{"compound": "Ag16Ta15WO48", "space_group": "R-3", "system": "(10-11)-oriented surface", "method": "DFT (r2SCAN)", "surface formation energy [J/m²]": 1.05}
{"compound": "Hf3ZrN2", "space_group": "C2/m", "system": "interstitial S", "method": "DFT (r2SCAN)", "interstitial sulfur binding energy [eV]": 1.95, "relaxation volume of one S interstitial [Å^3]": 11.7, "change in total magnetic moment of the cell on adding one S atom [Bohr magnetons]": 0.00}
{"compound": "Zr3Nb2Ge3", "space_group": "P63/mcm", "system": "(10-11)-oriented surface", "method": "DFT (r2SCAN)", "surface formation energy [J/m²]": 2.11}
{"compound": "NaB6", "space_group": "Pm-3m", "method": "DFT (r2SCAN)", "shear modulus of elasticity [GPa]": 88, "Young's modulus [GPa]": 218}
{"compound": "InSbO4", "space_group": "P2/c", "system": "nonmagnetic calculation", "method": "DFT (r2SCAN)", "atomic volume [Å3/atom]": 12.1}
{"compound": "wurtzite GaP", "space_group": "P63mc", "method": "hybrid DFT (HSE06)", "computed lowest direct bandgap [eV]": 2.17, "computed Eg (with SOC) [eV]": 2.14, "lab value": "GaP (P63mc): band gap 2.19 eV (nanostructure, film, 10 K, photoluminescence excitation)"}
{"compound": "Ge5Te4Se", "space_group": "I4/mmm", "method": "hybrid DFT (HSE06)", "computed lowest direct bandgap [eV]": 0.36, "computed Eg (with SOC) [eV]": 0.21}
{"compound": "LaMnSi2", "space_group": "Cmcm", "method": "DFT (r2SCAN)", "heat of formation [eV atom⁻¹]": -0.66}
{"compound": "Cr2GeO6", "space_group": "P42/mnm", "method": "DFT (r2SCAN)", "shear modulus of elasticity [GPa]": 130, "Young's modulus [GPa]": 335}
{"compound": "Dy4Ni3Ge", "space_group": "Pmm2", "system": "(001)-oriented surface", "method": "DFT (r2SCAN)", "remark": "on the first side of (001), with the saddle 0.19 eV below the gas", "NH3 dissociation barrier starting from the gas-phase molecule at the r2SCAN level [eV]": 0.00}
{"compound": "In3AlP4", "space_group": "P-43m", "method": "an optimally tuned hybrid (PBE-based, with a spin-orbit correction)", "min. direct gap minus Eg (optimally tuned hybrid DFT) [eV]": 0.00}
{"compound": "ThCu2Si2", "space_group": "I4/mmm", "method": "DFT (r2SCAN)", "bulk modulus K [GPa]": 138}
{"compound": "chalcopyrite CuInSe2", "space_group": "I-42d", "method": "DFT (r2SCAN)", "atomic volume [Å3/atom]": 24.5, "lab value": "volume 24.30 Å³/atom (293 K, diffraction)"}
{"compound": "Na3Pd", "space_group": "Fm-3m", "system": "(210)-oriented surface", "method": "DFT (r2SCAN)", "workfunction [eV]": 2.65}
{"compound": "AgZn2AlTe4", "space_group": "I-42m", "system": "(110)-oriented surface", "method": "band alignment in G0W0 (on r2SCAN's bands)", "E_vac − E_VBM at the G0W0 level [eV]": 6.20, "G0W0 electron affinity of the most stable surface [eV]": 3.89}
{"compound": "Cu2CdSnTe3Se", "space_group": "Cm", "method": "r2SCAN+rVV10", "bulk modulus K [GPa]": 54}
{"compound": "Zr7Pt10", "space_group": "Cmce", "method": "DFT (r2SCAN)", "heat of formation [eV atom⁻¹]": -1.19}
{"compound": "Ag3CuS2", "space_group": "I41/a", "system": "(100)-oriented surface", "method": "DFT (r2SCAN)", "ionization energy [eV]": 5.25}
{"compound": "Zr8Nb7InC16", "space_group": "P-1", "method": "DFT (r2SCAN)", "atomic volume [Å3/atom]": 12.2}
{"compound": "UZrN2", "space_group": "R-3m", "method": "DFT (r2SCAN)", "maximum local magnetic moment [Bohr magnetons]": 1.64, "saturation magnetization [T]": 0.46, "absolute spin polarisation at the Fermi level [%]": 11, "E(lowest non-FM order) − E(FM) [meV per magnetic atom]": 13}
{"compound": "BeSnAsP", "space_group": "Cc", "method": "the study of doping limits (r2SCAN, against HSE06's band edges)", "n-type doping limit below the CBM [eV]": 0.08, "p-type pinning energy relative to the VBM [eV]": -0.18}
{"compound": "Ta27N", "space_group": "I4/mmm", "system": "nonmagnetic calculation", "method": "DFT (r2SCAN)", "heat of formation [eV atom⁻¹]": -0.11}
{"compound": "Dy2MoO6", "space_group": "C2/c", "method": "hybrid DFT (HSE06)", "remark": "4f moments left out", "total magnetic moment per atom [μB per atom]": 0.00}
{"compound": "BaAu3Bi3", "space_group": "P63/m", "method": "HSE06 with spin-orbit coupling", "Eg(HSE06) − Eg(HSE06+SOC) [eV]": 0.00}
{"compound": "ZnTi4N3", "space_group": "P63/mcm", "method": "DFT (r2SCAN)", "total magnetic moment per atom [μB per atom]": 0.00}
{"compound": "ErBi2O4Cl", "space_group": "P4/mmm", "method": "DFT (r2SCAN)", "heat of formation [eV atom⁻¹]": -2.26}
{"compound": "orthorhombic LaInO3", "space_group": "Pnma", "method": "r2SCAN+rVV10", "mass density [g/cm³]": 7.19, "energy above the convex hull of competing phases [meV/atom]": -39, "energy of cohesion [eV atom⁻¹]": 5.95}
{"compound": "SrCoO2", "space_group": "Cmcm", "method": "DFT (r2SCAN)", "computed lowest direct bandgap [eV]": 0.60}
{"compound": "PbMg8Hg8Zn15Se32", "space_group": "P-4", "method": "HSEsol", "computed Eg (with SOC) [eV]": 1.23, "mass density [g/cm³]": 5.72, "energy above the convex hull of competing phases [meV/atom]": 37}
{"compound": "V11Ge8", "space_group": "Pnma", "system": "(100)-oriented surface", "method": "RPBE", "remark": "on (100), next to V", "activation barrier Ea for N2(ads) dissociation calculated with the RPBE functional [eV]": 1.03}
{"compound": "ZnCN2", "space_group": "I-42d", "method": "DFT (r2SCAN)", "mass density [g/cm³]": 3.35, "energy above the convex hull of competing phases [meV/atom]": -131, "energy of cohesion [eV atom⁻¹]": 4.81}
{"compound": "HfZr4N6", "space_group": "Cmcm", "system": "Te as a dilute alloying solute", "method": "DFT (r2SCAN)", "enthalpy of solution of Te substituting for N [eV]": 3.80, "E_sol(Te_N) at the solubility limit [eV]": 4.25, "relaxation volume of Te on the N site [Å^3]": 25.7}